{"compound": "CdHgS2", "space_group": "P-4m2", "system": "neutral Hg vacancy, 32-atom cell, from the pure elements", "method": "DFT (PBEsol)", "formation energy E_f [eV]": 2.73}
{"compound": "In4GaAlN6", "space_group": "P3m1", "system": "neutral In vacancy (site 3 of 4), 36-atom cell, from the pure elements", "method": "PBE+D3(BJ)", "remark": "doubtful: it includes the strain energy of another functional's geometry", "formation energy E_f [eV]": 6.28}
{"compound": "HfZr2Ti2N5", "space_group": "Immm", "method": "PET-MAD-S 1.6 (machine-learned potential)", "bulk modulus K [GPa]": 226}
{"compound": "Ga3AlSb4", "space_group": "Cm", "system": "(010) surface, 4.3 Å film", "method": "DFT (PBEsol)", "electron affinity χ [eV]": 3.89}
{"compound": "FeSi-type RuGe", "system": "(001) surface, 9.7 Å thick layer", "method": "HSE03", "vacuum work function [eV]": 4.59}
{"compound": "MoS2", "system": "point defect P_S in a sheet, doped with 4.17% phosphorus", "method": "DFT (PBEsol)", "remark": "doubtful", "ionization potential (IP) [eV]": 5.87}
{"compound": "KMnP", "space_group": "P4/nmm", "method": "DFT (PBE)", "remark": "not the ground state", "magnetic moment [μB/atom]": 0.58}
{"compound": "MgSc4CdAl2", "space_group": "R-3m", "system": "neutral Al-on-Cd antisite, 32-atom cell, from the pure elements", "method": "DFT (PBE)", "remark": "doubtful: it includes the strain energy of another functional's geometry", "formation energy E_f [eV]": -0.51}
{"compound": "AlScMgO4", "space_group": "R3m, #160", "system": "(11-20) surface, 8.1 Å thick layer", "method": "DFT-LDA", "ionization potential (IP) [eV]": 6.00}
{"compound": "FeOCl", "space_group": "P2/c, #13", "system": "point defect Se_Cl, 1 out of 12", "method": "r²SCAN+rVV10", "cell spin magnetic moment [μB]": 1, "maximum site-projected spin moment [μB]": 3.748}
{"compound": "Mg2SnSiO6", "space_group": "R3", "method": "DFT (PBE)", "electron effective mass [m_e]": 0.37}
{"compound": "Mg8SiGe3", "space_group": "Pm-3m, #221", "method": "WC", "polycrystalline longitudinal elastic wave velocity v_l [km s⁻¹]": 6.469, "S-wave velocity of the polycrystalline material [km s⁻¹]": 4.056, "Debye temperature from elastic constants [K]": 477.0}
{"compound": "B1 CsI", "measured": "CsI (Pm-3m): formation enthalpy -337 kJ/mol (298 K)", "method": "MACE-MPA-0 (machine-learned potential)", "E_f [eV atom⁻¹]": -1.68}
{"compound": "W2MoCrN4", "space_group": "P-3m1", "system": "O substituting for N (next to 3 Cr and 3 W), 25% O", "method": "TPSS", "remark": "doubtful", "DOS within ~0.4 eV of E_F [states/eV per atom]": 0.562}
{"compound": "NbTaLiNaO6", "space_group": "R3, #146", "method": "DFT-LDA", "remark": "doubtful: it includes the strain energy of another functional's geometry", "E_f [eV atom⁻¹]": -2.90}
{"compound": "Ge2Si", "space_group": "Pmn2_1, #31", "system": "(100) surface, H-terminated 7.8 Å slab", "method": "DFT-LDA", "electron affinity χ [eV]": 3.53}
{"compound": "MoTiSi4", "space_group": "F222, #22", "method": "PET-OMAD-S (machine-learned potential)", "volume per atom [Å^3/atom]": 13.5}
{"compound": "NiCoGeSi", "space_group": "Pmc2_1, #26", "system": "(010) surface, 17.4 Å thick layer", "method": "DFT (PBE)", "remark": "doubtful: it includes the strain energy of another functional's geometry", "surface energy σ [J/m^2]": 2.14}
{"compound": "alpha-PbF2", "space_group": "Pnma, #62", "measured": "volume 16.01 Å³/atom (diffraction)", "method": "PET-MAD-S 1.6 (machine-learned potential)", "volume per atom [Å^3/atom]": 16.1}
{"compound": "GaInAs2", "space_group": "P3m1, #156", "system": "(11-20) surface, 6.2 Å thick layer", "method": "DFT-LDA", "ionization potential (IP) [eV]": 5.46}
{"compound": "wurtzite MgO", "space_group": "P63mc", "system": "(11-20) surface, 9.9 Å film", "measured": "MgO (Fm-3m): mean surface energy 1 J/m² (298 K)", "method": "rigid-ion Morse (force field)", "surface energy σ [J/m^2]": 1.28}
{"compound": "Cu4SrBaB4O12", "space_group": "I422, #97", "method": "DFT (PBE)", "remark": "not the ground state", "density [g/cm^3]": 3.962, "average nearest-neighbor distance [Å]": 1.608, "a [Å]": 9.151, "c-axis length [Å]": 7.151, "mean Sr–neighbor distance (8 nearest neighbors) [Å]": 2.695, "mean Ba–neighbor distance (8 nearest neighbors) [Å]": 2.791}
{"compound": "HfZrC2", "space_group": "R-3m", "system": "O substituting for C, 1 in 14", "method": "MACE-MPA-0 (machine-learned potential)", "substitutional energy [eV]": -4.12}
{"compound": "PbSiC2", "space_group": "R3m, #160", "system": "(11-20) surface, 5.1 Å thick layer", "method": "PBE+D3", "remark": "doubtful: it includes the strain energy of another functional's geometry", "surface energy σ [J/m^2]": 1.20}
{"compound": "AlGa2As2Sb", "space_group": "P3m1, #156", "system": "point defect Cd_Al, 1 out of 4", "method": "DFT (PBEsol)", "theoretical gap between the highest occupied and lowest unoccupied levels [eV]": 0.000}
{"compound": "Ag2F", "space_group": "P-3m1, #164", "system": "(11-20) surface, 5.8 Å thick layer", "method": "DFT (r2SCAN)", "remark": "doubtful: it includes the strain energy of another functional's geometry", "surface energy σ [J/m^2]": 0.77}
{"compound": "Rh2SiGe", "space_group": "Pmc2_1, #26", "method": "DFT-LDA", "remark": "doubtful: it includes the strain energy of another functional's geometry", "E_f [eV atom⁻¹]": -0.71}
{"compound": "Al2In2Se3Te3", "system": "neutral point defect Te_In (5-fold site) in a sheet, supercell size: 20 atoms", "method": "DFT (PBE)", "vertical distance between the top and bottom atoms [Å]": 6.937, "average outward breathing displacement of the defect's nearest neighbours [Å]": 0.060, "maximum change in position of a host atom [Å]": 0.219}
{"compound": "Th3Ge2", "space_group": "P4/mbm, #127", "system": "(101) surface, 7.3 Å thick layer", "method": "DFT (r2SCAN)", "average nearest-neighbor distance [Å]": 2.899, "separation of the film's two opposite outermost atomic planes [Å]": 6.186, "shortest nearest-neighbor distance [Å]": 2.581}
{"compound": "SnGe2Sb2Te6", "space_group": "Cm, #8", "system": "point defect Bi_Ge (site 1 of 2), 1 out of 6", "method": "rVV10", "remark": "doubtful", "DOS within ~0.4 eV of E_F [states/eV per atom]": 0.271}
{"compound": "MoWSe4", "space_group": "P-6m2, #187", "system": "point defect Sb_W, +2.4% (0001) epitaxial strain, dopant fraction 1/4", "method": "DFT (PBE)", "remark": "doubtful", "cell spin magnetic moment [μB]": 0.000, "maximum site-projected spin moment [μB]": 0.000}
{"compound": "Y2Te5", "space_group": "P2_1/m, #11", "system": "point defect Se_Te (site 4 of 5), 1 out of 20", "method": "PBE+D3(BJ)", "a [Å]": 4.319, "lattice constant b [Å]": 4.304, "c-axis length [Å]": 21.48, "average distance from the impurity site to the 5 nearest atoms [Å]": 3.134, "relative change in volume per atom [%]": -0.873}